- InAlAsSb (Pmm2), +1.5% biaxial strain in the (100) plane: PBE volume 30.0 Å^3/atom
- WS2 (tungsten(IV) sulfide) (P63/mmc, no. 194), under biaxial strain of -2% in the (0001) plane: PBE+D3(BJ) volume 16.8 Å^3/atom [measured: unstrained WS2 (P63/mmc): volume = 17.68 Å³/atom (diffraction)]
- intermetallic Li7Mg (P-6m2, no. 187): MEAM (force field) volume 20.6 Å^3/atom
- TiWO5 (I4mm), at 6 GPa: LDA volume 16.4 Å^3/atom
- GaAlNP (Pmc21, no. 26), under biaxial strain of +0.75% in the (001) plane: PBEsol volume 15.2 Å^3/atom
- ordered SrSe0.25S0.75 (Pm-3m, no. 221): PBEsol volume 27.5 Å^3/atom
- H2NiSO5 (C2/c), +2% uniaxial strain along [001]: SevenNet-0 (machine-learned potential) volume 9.9 Å^3/atom [measured: unstrained H2NiSO5 (C2/c): volume = 9.52 Å³/atom (273 K, diffraction)]
- aluminum tantalum nitride Al3Ta3N8 (P-6, no. 174), at 15 gigapascals: LDA volume 12.5 Å^3/atom
- tantalum molybdenum silicide Ta2MoSi6 (C222, no. 21): PBE volume 14.3 Å^3/atom
- AgCuHg (Imma): PBEsol volume 16.8 Å^3/atom
- scandium bismuth manganese oxide ScBiMn2O6 (R3, no. 146): PBE+U volume 12.2 Å^3/atom
- ordered Ba0.5Sr0.5TiO3 (Fm-3m, no. 225), under biaxial strain of -1.2% in the (001) plane: rigid-ion Morse (force field) volume 12.3 Å^3/atom
- 1T-SnSe2 (P-3m1): LDA volume 24.7 Å^3/atom [measured: volume = 25.74 Å³/atom (diffraction)]
- ordered In0.5Al0.5P0.25As0.75 (R3m, no. 160), under biaxial strain of -2.4% in the (11-20) plane: r2SCAN volume 19.6 Å^3/atom
- MnFe2Pd4Pt5 (Pmm2), +2% uniaxial strain along [010]: PBEsol volume 14.3 Å^3/atom
- palladium ruthenium silicide PdRuSi2 (P21/m, no. 11): PET-OMat-S (machine-learned potential) volume 14.3 Å^3/atom